1. ScGe2BiTe5 (P3m1), -3% biaxial strain in the (0001) plane, other dimensions held: GW (G₀W₀@PBEsol) calculated smallest direct gap 0.744 eV
2. C16H10HgN4O2 (P-1): r²SCANh calculated smallest direct gap 2.690 eV
3. C10H6O6 (C2/c), at 3 GPa: HSE06+D3(BJ) mean electron mass 2.32 m_e
4. Ga2MnNiSr (C2): HSE06 hybrid DFT (remark: doubtful: it includes the strain energy of another functional's geometry) energy of formation -0.20 eV/atom
5. B6CaCrV (Imm2), biaxial ε∥ = -1.6%, (001) plane: r2SCAN meta-GGA lattice constant a 3.004 Å, lattice constant b 6.579 Å, lattice constant c 8.348 Å, density 4.184 g/cm³, mean distance to the nearest neighbour 1.949 Å, shortest distance from V to its first shell of neighbours 2.141 Å
6. 1T-PtS2: DD-r²SCANH calculated smallest direct gap 1.460 eV
7. CS14 (R-3m), at 1 GPa: HSE06+D3 volume 24.9 Å³/atom; vs experiment: CS14 (R-3m) at ambient pressure: volume = 25.30 Å³/atom (diffraction)
8. FeGe4S2Te3 (Cm): DFT (PBEsol) net moment 0.32 μB/atom
9. Si3Se4 (C2/m): DFT (PBEsol) calculated band gap 0.00 eV
10. C9H10As2 (P21): HSE06+D3 calculated band gap 4.05 eV
11. LuHBrI (P-3m1), P-3m1 order with 25% unlike pairs: r²SCAN+D3(BJ) energy of formation -1.64 eV/atom
12. AlCoCuRu (P4mm), [001]–[110] shear strain: +2.25%: DFT (PBEsol) density of states within about 0.2 eV of the Fermi level 1.170 states/eV per atom, mean Fermi velocity 2.587 10⁵ m/s, spin polarisation near the Fermi level -38.61 %, largest spin moment on one atom 1.062 μB, energy relative to the unstrained cell 2.892 meV/atom, shear stress 3.416 GPa
13. CrNi3 (Pmmm): optB86b-vdW net moment 0.08 μB/atom
14. S6SnTaTi (R3), biaxial ε∥ = +0.8%, (0001) plane: r²SCAN+D3(BJ) calculated band gap 0.00 eV
15. Y3Sc3C2 (C2/m), C2/m order with 61% unlike pairs: SevenNet-l3i5 (machine-learned potential) elastic Debye temperature 350.0 K
16. TaAu2Pd (Pmmn): DFT (PBEsol) reflectance at 589 nm 49.24 %, extinction coefficient at 589 nm 2.527, refractive index at 193 nm 1.506, extinction coefficient at 193 nm 2.241
17. Al5Ir3Pt2 (P4/mmm), biaxial ε∥ = -1%, (001) plane: r2SCAN meta-GGA lattice constant a 2.900 Å, lattice constant c 16.36 Å, density 13.29 g/cm³, mean distance to the nearest neighbour 2.607 Å, shortest distance from Pt to its first shell of neighbours 2.661 Å, longest distance from Pt to its first shell of neighbours 3.392 Å
18. Y4IrTe3 (Cmmm), Imma order: r2SCAN meta-GGA volume 28.7 Å³/atom
19. Sr2HfFeO6 (Fm-3m): WC density of states within about 0.2 eV of the Fermi level 0.365 states/eV per atom, spin polarisation near the Fermi level -100 %, largest spin moment on one atom 1.656 μB
20. As2La2MnS2Zn (P-4m2): r2SCAN meta-GGA net moment 0.00 μB/atom
21. Al (Im-3m), at 2.5 GPa: OFR2 volume 15.7 Å³/atom; vs experiment: Al (Fm-3m) at ambient pressure: volume = 16.41 Å³/atom (diffraction)
22. FeLiMgO3 (Imm2), uniaxially strained by -0.75% along [001]: DFT (PBEsol) (remark: doubtful: it relaxed to a cell whose proportions differ from the given one's by over 8%) mean electron mass 2.61 m_e
23. AgCu2Pt (Pmm2): SevenNet-0 (machine-learned potential) volume 14.6 Å³/atom
24. Au4B (R-3m), biaxial ε∥ = -0.8%, (0001) plane: r2SCAN meta-GGA lattice constant a 6.020 Å, density 16.35 g/cm³, mean distance to the nearest neighbour 2.350 Å, shortest distance from B to its first shell of neighbours 2.214 Å, longest distance from B to its first shell of neighbours 2.238 Å, strain normal to the (0001) plane 1.041 %